double perovskite OsZnBa2O6, at p = 3 GPa by WC → calculated bandgap 0.00 eV
ordered Ba0.5Sr0.5TiO3 in Amm2 by HSEsol → calculated bandgap 3.47 eV [experiment: Ba0.5Sr0.5TiO3 (alloy, Pm-3m): optical gap 3.96 eV (film)]
Ta8Nb2C5 in C2/m by PBE → calculated bandgap 0.00 eV
orthorhombic Bi2SiO5 in Cmc21, shear strain of +2.4% between the [001] and [100] directions by PBE → calculated bandgap 2.71 eV
dolomite-type Cd0.5Mg0.5CO3 by PBE0@PBE → calculated bandgap 6.48 eV
SnCSi2O8 in Cmmm by HSEsol → calculated bandgap 3.61 eV
wurtzite MgTe, (0001) biaxial strain, ε = +1.5% by optB88-vdW → calculated bandgap 2.31 eV [experiment: unstrained MgTe (β, wurtzite, P63mc): band gap 3.49 eV (direct)]
Nb2PdTe6, ultrathin sheet by rev-vdW-DF2 → calculated bandgap 0.00 eV
ZrN in P63/mmc, -1.5% biaxial (11-20) strain at constant perpendicular cell length by WC → calculated bandgap 0.00 eV [experiment: unstrained ZrN (phase not stated): band gap 0 eV (metallic, no gap)]
CdAu2Rh4Li in Pmmm by LDA → calculated bandgap 0.00 eV
ordered ZnS0.5Se0.5 in P3m1, at p = 1 GPa by HSE06 → calculated bandgap 2.52 eV
Si3Ge3N8 in Pm, +1.2% biaxial strain in the (001) plane by PBE0@PBE → calculated bandgap 5.12 eV
Si3P4 in P63/m by r²SCAN → calculated bandgap 0.17 eV
SnAsBr in P3m1 by HSE06 → calculated bandgap 0.85 eV
NbPtSe4 in P2/m by r²SCAN → calculated bandgap 0.00 eV
FeBi2LaO6 in R3 by LAK → calculated bandgap 2.19 eV
TiSnPb2O6 in R3m, (0001) biaxial strain, ε = -1% by HSE06 → calculated bandgap 4.15 eV
ordered TiSTe0.75Se0.25, ultrathin sheet, biaxial strain ε_∥ = +4.8% by LDA → calculated bandgap 0.00 eV
Al6As in R-3m by PW91 → calculated bandgap 0.00 eV
α-Al2O3 in R-3c, (0001) biaxial strain, ε = -2.4% by HSE06@PBE → calculated bandgap 8.17 eV [experiment: unstrained Al2O3 (hR10, R-3c): band gap 8.7 eV (ceramic, >99% purity)]
AlNb4Te8 in F-43m, (111) biaxial strain, ε = -1.5% by PBEsol → calculated bandgap 0.00 eV
ordered Zr0.5Ti0.5Cu in Amm2, (100) biaxial strain, ε = -0.8% by optB86b-vdW → calculated bandgap 0.00 eV
3R-GaSe by PBE+D3(BJ) → calculated bandgap 0.78 eV [experiment: band gap 2.1 eV (Photoluminescence)]
Si4Ge3C in P-43m, under uniaxial strain of -1% in the [111] direction by GFN1-xTB (tight binding) → calculated bandgap 0.00 eV
HfW3Mo2N6 in P-3m1, at 8 GPa by LDA → calculated bandgap 0.00 eV
Pb2SbVO6 in Pmm2, +0.5% uniaxial strain along [010] by PBEsol → calculated bandgap 0.00 eV
LiBSe2 in Cm by AM05 (remark: doubtful: it relaxed to a cell whose proportions differ from the given one's by over 8%) → calculated bandgap 0.15 eV
WMo3Te8 in Pm, -2% biaxial strain in the (001) plane by r²SCAN+rVV10 → calculated bandgap 0.00 eV
Mg3Pd5 in Pbam, with the lattice vectors of Pd5In3 by PW91 → calculated bandgap 0.00 eV
Sn3Ti2O10 in P-421m by PBE → calculated bandgap 1.51 eV
antifluorite Rb2S in Fm-3m by PBEsol → calculated bandgap 2.00 eV
La2ScAlO6 in P-6m2 by HSE06 → calculated bandgap 4.87 eV